First-principles data

ordered Zr0.5Ti0.5S2 in R-3m; GGA-PBEsol; ΔH_f: -1.22 eV/atom
CO5Sb2 in Imm2; SevenNet-0+D3(BJ) (machine-learned potential); ΔH_f: -1.24 eV/atom
LaLuO3 in P3m1; revPBE; ΔH_f: -3.30 eV/atom
AlIn5Li6 in P3m1; GGA-PBEsol (remark: doubtful: it includes the strain energy of another functional's geometry); ΔH_f: -0.28 eV/atom
AlGaInSb3 in Cm, initial structure: Cm (No. 8), variant 1; LAK (remark: doubtful: it includes the strain energy of another functional's geometry); ΔH_f: -0.25 eV/atom
LiH2N in P42/ncm; PBE+D3(BJ); ΔH_f: -0.56 eV/atom; vs expt.: LiH2N (I-4): formation enthalpy = -43.5 kcal/mol (298 K)
GaAlAsSb in Pmm2; GGA-PBEsol (remark: doubtful: it includes the strain energy of another functional's geometry); ΔH_f: -0.21 eV/atom
Al3N4Y in Pm-3m; DFT-LDA; ΔH_f: -1.24 eV/atom
ordered Ge0.25Si0.75O2 in P-4m2; SevenNet-0 (machine-learned potential); ΔH_f: -2.51 eV/atom
GeSe8SiSn2 in Imm2; MACE-MPA-0 (machine-learned potential); ΔH_f: -0.07 eV/atom
FeSiV2 in Fm-3m; PET-OMat-S (machine-learned potential) (remark: not the ground state); ΔH_f: -0.21 eV/atom
Ga2NP in Cm; PET-MAD-S 1.6 (machine-learned potential); ΔH_f: -0.41 eV/atom
Fe2RhCo in Fm-3m; GGA-PBEsol; ΔH_f: 0.03 eV/atom
HfO6Pb2Ti in P4mm; GGA-PBEsol; ΔH_f: -2.52 eV/atom
AsGa2In2P3 in Cm; GGA-PBEsol; ΔH_f: -0.27 eV/atom
Hf2ZrGeO8 in Cm; GGA-PBEsol; ΔH_f: -3.06 eV/atom
SiZnZr in P-62m; AM05 (remark: doubtful: it includes the strain energy of another functional's geometry); ΔH_f: -0.61 eV/atom
C2HfSi in P3m1; r²SCAN; ΔH_f: -0.22 eV/atom
Al7P3Sb4 in Imm2; GGA-PBE; ΔH_f: -0.30 eV/atom
delafossite CuAlO2 in R-3m; GGA-PBEsol; ΔH_f: -2.12 eV/atom
O8PbSn3 in Cmmm; GGA-PBEsol; ΔH_f: -1.52 eV/atom
C4Si3Ta in P3m1; TPSS (remark: doubtful: it includes the strain energy of another functional's geometry); ΔH_f: -0.14 eV/atom
AgSe in C2/c; DFT-LDA; ΔH_f: -0.02 eV/atom
Ni3CuAl2 in P-6m2; DFT-LDA; ΔH_f: -0.44 eV/atom
HfReTaZn in F-43m; MACE-MPA-0 (machine-learned potential); ΔH_f: -0.17 eV/atom
CSiSn in Cm; PET-OMAD-S (machine-learned potential); ΔH_f: 0.50 eV/atom
BiRuO3 in P4mm; AM05 (remark: doubtful: it includes the strain energy of another functional's geometry); ΔH_f: -0.77 eV/atom
Bi4GeTe7 in P-3m1; r2SCAN+rVV10; ΔH_f: -0.22 eV/atom; vs expt.: formation enthalpy = -191 kJ/mol (quantitative DTA)
Au2Cl3Cs in Cmcm; GGA-PBEsol; ΔH_f: -0.69 eV/atom
AsGa3NP in P3m1; revTPSS (remark: doubtful: it includes the strain energy of another functional's geometry); ΔH_f: -0.14 eV/atom
MoReS4 in P-3m1; optB88-vdW (remark: doubtful: it includes the strain energy of another functional's geometry); ΔH_f: -0.76 eV/atom
C5Cr4Ti in R-3m; rev-vdW-DF2 (remark: doubtful: it includes the strain energy of another functional's geometry); ΔH_f: -0.14 eV/atom